- Zr5Sn3 (P63/mcm): MS2 lattice parameter a 8.472 Å, lattice constant c 5.766 Å [experimental value: a = 8.46, c = 5.78 Å (D8_8 type, single crystal, X-ray diffraction)]
- SrCd<sub>2</sub>Sb<sub>2</sub> (P-3m1): revTPSS lattice parameter a 4.727 Å, lattice constant c 7.787 Å [experimental value: a = 4.709, c = 7.822 Å (diffraction)]